We ran r2SCAN on MoPd4 [#87] (biaxial ε_∥ = +1%, (001) plane) and found that its mean density of states in a window of roughly ±0.2 eV centred on E_F is 0.787 states/eV per atom, its energy difference ΔE with respect to the unstrained lattice is 1.961 meV atom⁻¹ and its half-trace of the in-plane stress tensor (compression negative) is 2.138 GPa.
We ran HSE06 on Ba2Pb4HfO8 [#139] (P = 3 GPa) and found that its a is 7.276 Å, its c lattice constant is 10.34 Å, its crystal density is 8.551 g cm⁻³, its average nearest-neighbor distance ⟨d_NN⟩ is 2.357 Å, its shortest bond length from O to its first coordination sphere is 2.095 Å and its maximum distance from O to its first-shell neighbors is 2.586 Å.
When Ti2WRu3Si3 [#38] is calculated with r2SCAN, the mean density of states in a window of roughly ±0.2 eV centred on E_F is 0.656 states/eV per atom.
We ran HSE06 on K6Fe2O5 [#8] (under uniaxial strain of +1.6% in the [001] direction) and found that its calculated E_g is 2.68 eV.
We ran r2SCANh on perovskite MgGeO3 [#62] and found that its calculated minimum direct band gap is 4.775 eV and its optical transition energy (median) is 12.40 eV. Measurements on MgGeO3 (Pbca) find an optical gap of 5.68 eV (polycrystal, 295 K, diffuse reflectance).
We ran PET-OMat-S (machine-learned potential) on Ni5Ge [C2/m] and found that its volume is 11.1 Å3/atom.
When RbIrS2 [#164] is calculated with HISS, the calculated minimum direct band gap is 3.171 eV, the direction-averaged hole mass m_h (harmonic mean) is 0.922 m0, the polycrystalline shear modulus in the Voigt-Reuss-Hill approximation is 46.71 GPa, the Young's modulus (Voigt–Reuss–Hill average) is 117.9 GPa, the second-order elastic constant C11 is 178.0 GPa and the second-order elastic constant C12 is 57.70 GPa.
We ran DD-r2SCANH on C16H48Ge4Al2P2 [#2] and found that its calculated E_g is 6.76 eV.
We ran vdW-DF on Cu5Zn2Ga [I4/mmm] (+1.2% uniaxial strain along [110]) and found that its mean density of states in a window of roughly ±0.2 eV centred on E_F is 0.267 states/eV per atom.
When Sc2InSbO6 [#146] (constrained to the Sc2BiSbO6 lattice) is calculated with AM05, the calculated E_g is 1.63 eV.
We ran MACE-MPA-0 (machine-learned potential) on BaErP2O8 [P-3m1] and found that its second-order elastic constant C44 is 25.64 GPa, its Poisson's ratio (Hill) is 0.334, its longitudinal sound velocity v_l (polycrystalline) is 4.776 km/s, its v_t (polycrystal) is 2.384 km/s and its Θ_D (elastic) is 311.5 K.
We ran r2SCAN on ZnY2SnN4 [#121] and found that its volume is 15.9 Å3/atom.
We ran PET-OMat-S (machine-learned potential) on Ni4Cu2InGa [#139] and found that its E_form is -0.14 eV per atom.
We ran r2SCAN on NaUSe4 [#166] and found that its E_form is -0.87 eV per atom.
We ran rVV10 on C8H22N2O20 [#2] (P = 1.5 GPa) (remark: doubtful: the cell's symmetry or starting geometry may have kept it from a lower structure) and found that its direction-averaged hole mass m_h (harmonic mean) is 3.021 m0.
We ran PBEsol on Sc5In2N7 [#12] (ordering with C2/m symmetry, 48% of pairs unlike) and found that its calculated minimum direct band gap is 1.230 eV.